Simulation summary

According to r2SCAN+D3(BJ)-ATM, Sn<sub>2</sub>S<sub>3</sub>Se (P-1) (under biaxial strain of -0.8% in the (100) plane) has a calculated band gap of 1.2 eV.
According to HSE06, Rb3K3TeS2Se3 (R3) has a calculated band gap of 1.8 eV.
According to PBEsol, ScCuRhSi<sub>2</sub> (F222) has a cell volume per atom of 15 Å3/atom.
According to HSE06, NbAl (Cmcm) has a lowest zone-centre optic mode frequency (negative when imaginary) of 121.2 1/cm.
At the PBEsol level, Be<sub>2</sub>Zn<sub>2</sub>Se<sub>3</sub>S (Cm) shows a static k value of 9.
According to r2SCAN, B<sub>2</sub>NP (I-42d) (pressurized to 6 GPa) has a lowest zone-centre optic mode frequency (negative when imaginary) of 414.8 1/cm, a κ<sub>l</sub>,avg (300 K) of 224.7 W/mK, a κ<sub>lat</sub> ⊥ c at 300 K of 232.6 W/mK, a c-axis lattice thermal conductivity at 300 K of 209.0 W/mK and a Tr(κ<sub>L</sub>)/3 at 300 K with zero isotopic mass variance of 243.6 W/mK.
According to PBEsol, CdHgZnS<sub>3</sub> (Imm2) (remark: without LO-TO splitting) has a top zone-centre optical mode of 296 1/cm.
At the MACE-MPA-0 (machine-learned potential) level, CaLaPdAu (F-43m) (remark: without LO-TO splitting) shows a top zone-centre optical mode of 148 1/cm.
Experimentally, TaSe2 (P63/mmc) has a volume of 21.75 Å³/atom (diffraction). At the r2SCAN+D3(BJ) level, 1T-TaSe<sub>2</sub> shows a cell volume per atom of 22 Å3/atom.
According to PBEsol, LaNbS<sub>4</sub> (I4<sub>1</sub>/a) has a calculated band gap of 1.2 eV.
According to PBEsol+D3(BJ), Ba2HfSe4 (I4/mmm) has a m<sub>h</sub>* (harmonic average over directions) of 0.691 mₑ, a shear modulus (VRH average) of 26.97 GPa, a Hill Young's modulus E<sub>H</sub> of 70.06 GPa, a single-crystal elastic constant C11 of 126.7 GPa and a single-crystal elastic constant C12 of 21.40 GPa.
According to LDA, MgLuZn (P-62m) has a DOS within ~0.2 eV of E<sub>F</sub> of 0.676 states/eV per atom.